Simulation summary

compound & symmetry & system & theory & remark & result & measured \\
\hline
tetragonal TiTaRu$_4$Al$_2$ intermetallic & P4/mmm, tetragonal & - & HSE06 hybrid DFT & - & electronic DOS in a window of about ±0.2 eV centered on the Fermi energy 0.467 states/eV per atom & - \\
GaAlN2 & R-3m & +0.75% uniaxial strain along [0001] & MACE-MPA-0 (machine-learned potential) & - & volume per atom 9.1 A^3/atom & - \\
rhombohedral Ba$_2$SeTe & R3m, rhombohedral & - & DFT-LDA & - & total energy with respect to the R$\bar{3}$m structure 80.48 meV atom⁻¹ & - \\
tetragonal Cd$_2$SnSiP$_4$ & I$\bar{4}$, tetragonal & - & PET-OMat-S (machine-learned potential) & - & formation energy -0.16 eV atom⁻¹ & - \\
TaNbW2Mo8 & P-1 & +1.2% biaxial strain in the (100) plane & MACE-MPA-0 (machine-learned potential) & - & lowest zone-centre optic mode frequency (negative when imaginary) 114.6 cm^-1 & - \\
FeIr3 & P4/mmm & +2.25% biaxial strain in the (001) plane & BEEF-vdW & - & volume per atom 14.4 A^3/atom & - \\
rhombohedral K$_4$CdBi$_2$ intermetallic & R$\bar{3}$m, rhombohedral & - & PET-OMAD-S (machine-learned potential) & - & elastic stiffness constant C$_{44}$ 3.03 GPa; Hill-averaged Poisson ratio 0.294; longitudinal sound velocity v$_l$ (polycrystalline) 2.229 km/s; polycrystalline shear wave velocity 1.204 km/s; Debye temperature from elastic constants 112.0 K & - \\
gamma-Si3N4 & Fd-3m & +3% uniaxial strain along [111] & PET-OMat-S (machine-learned potential) & - & volume per atom 8.6 A^3/atom & unstrained Si3N4 (P63/m): volume = 10.42 Å³/atom (diffraction) \\
orthorhombic BeCdSe$_2$ (beryllium cadmium selenide) & Pmn2$_1$, orthorhombic & - & PET-MAD-S 1.6 (machine-learned potential) & - & bulk modulus 58 GPa & - \\
CaMg2La & Fm-3m & - & r2SCAN meta-GGA & - & volume per atom 31.4 A^3/atom & - \\
cubic Ra$_2$YSbO$_6$ & Fm$\bar{3}$m, cubic & - & BEEF-vdW & - & conduction-band effective mass 0.38 m_e & - \\
cubic NaMgLaAg intermetallic & F$\bar{4}$3m, cubic & - & DFT (PBEsol) & - & lowest zone-centre optic mode frequency (negative when imaginary) 70.70 cm^-1 & - \\
rhombohedral Sn$_3$Si$_5$ (tin silicide) & R3m, rhombohedral & - & r2SCAN meta-GGA & - & volume per atom 25.4 A^3/atom & - \\
hexagonal Sc$_3$AgZn$_3$Si$_2$ (scandium silver zinc silicide) & P$\bar{6}$2m, hexagonal & - & BEEF-vdW & - & formation energy -0.51 eV atom⁻¹ & - \\
GaN (gallium nitride) & - & +1% biaxial strain in the (10-10) plane & DFT (PBEsol) & without LO-TO splitting & highest-frequency Γ mode without LO–TO splitting 663 cm^-1 & unstrained GaN (P63mc): highest zone-centre phonon = 692 cm⁻¹ (300 K, inelastic x-ray scattering) \\
tetragonal WPtCu intermetallic & P4/nmm, tetragonal & +1% biaxial strain in the (110) plane & HISS+SOC & - & volume per atom 14.2 A^3/atom & - \\
Al2S2Se & Imm2 & - & DFT (PBEsol) & - & theoretical band gap 1.08 eV & - \\
tetragonal BeSnP$_2$ (beryllium tin phosphide) & I$\bar{4}$2d, tetragonal & - & sX-LDA & - & theoretical min. direct gap 1.389 eV & - \\
cubic Pd$_7$Li intermetallic & Fm$\bar{3}$m, cubic & - & HSE06 hybrid DFT & - & theoretical band gap 0.00 eV & - \\
trigonal As$_2$GaN$_3$ & P3m1, trigonal & - & PET-OMAD-S (machine-learned potential) & - & formation energy 0.37 eV atom⁻¹ & - \\
rhombohedral InAl$_5$N$_4$As$_2$ & R3, rhombohedral & +2.4% biaxial strain in the (0001) plane, other dimensions held & evGW@r2SCAN & - & theoretical min. direct gap 2.637 eV & - \\
rhombohedral Li$_2$Hg$_2$PSb & R3m, rhombohedral & - & OFR2 & - & theoretical band gap 0.00 eV & - \\
rhombohedral AlSiTe & R$\bar{3}$m, rhombohedral & - & rVV10 & - & lowest zone-centre optic mode frequency (negative when imaginary) 44.36 cm^-1; κ$_l$,avg (300 K) 17.78 W m-1 K-1; in-plane (⊥ c) lattice thermal conductivity at 300 K 25.46 W m-1 K-1; average lattice thermal conductivity of the isotopically pure crystal at 300 K 19.80 W m-1 K-1 & - \\
Cs2ThPbS4 & P2/m & - & DFT (PBEsol) & - & mean high-frequency relative permittivity 5.758; long-wavelength refractive index n$_∞$ averaged over polarisation directions 2.400 & - \\